Computed values

C15b MgLaNi₄, Li on the Mg site (Li_Mg), on 1 of 4 sublattice sites
functional: GGA-PBEsol
substitution energy E_sub: 0.15 eV

BaMgF₄ (barium magnesium fluoride) (space group No. 63), (010) surface plane, 21.6 Å thin film
functional: r²SCAN-L
theoretical electronic band gap: 7.05 eV
measured: bulk BaMgF4 (Cmc21): optical gap 9.5 eV (absorption onset from transmission and excitation spectra)